rhombohedral Bi2Se3 (R-3m), Sc substituting for Bi, 1 in 14 / evGW0@r²SCAN / theoretical widest DOS gap near the Fermi level EF 1.036 eV / theoretical electronic gap between occupied and empty levels 1.036 eV; vs expt.: undoped Bi2Se3 (trigonal layered, R-3m): band gap 0.2 eV (optical measurement)
MnMgLi₂F₆ (R3, No. 146), substitutional lead impurity at the lithium site (PbLi) (site 1 of 2), 1 in every 8 substituted / HSE06 / theoretical widest DOS gap near the Fermi level EF 3.167 eV / theoretical electronic gap between occupied and empty levels 1.979 eV / total spin magnetic moment of the cell 19 μ_B / largest local magnetic moment (spin contribution) 4.436 μ_B
Bi₂ZnCaBa (Cmc2₁, No. 36) / r2SCAN / theoretical widest DOS gap near the Fermi level EF 0.303 eV / theoretical electronic gap between occupied and empty levels 0.303 eV
BaHfAs2O8 (P-3), Bi substituting for As, 16.7% Bi / HSE12 / theoretical widest DOS gap near the Fermi level EF 4.323 eV / theoretical electronic gap between occupied and empty levels 4.323 eV
Ga₂Te₃ (I4₁md, No. 109) / PBEsol / theoretical widest DOS gap near the Fermi level EF 0.882 eV / theoretical electronic gap between occupied and empty levels 0.882 eV; vs expt.: Ga2Te3 (sphalerite type, F-43m): band gap 1.1 eV
stishovite (SiO2) (P42/mnm) / LDA / theoretical widest DOS gap near the Fermi level EF 5.441 eV / theoretical electronic gap between occupied and empty levels 5.441 eV; vs expt.: optical gap 8.75 eV (single crystal, 290 K, optical absorption threshold)
delafossite AgAlO2 (R-3m), Br substituting for O, 1 in 14 / HSE06 / theoretical widest DOS gap near the Fermi level EF 1.996 eV / theoretical electronic gap between occupied and empty levels 0.000 eV; vs expt.: undoped AgAlO2 (R-3m): optical gap 3.6 eV (powder, diffuse reflectance)
Rb₂Si₂Se₅ (C2/c, No. 15), substitutional tellurium impurity at the selenium site (TeSe) (site 2 of 6), 1 in every 20 substituted / r2SCAN / theoretical widest DOS gap near the Fermi level EF 2.885 eV / theoretical electronic gap between occupied and empty levels 2.885 eV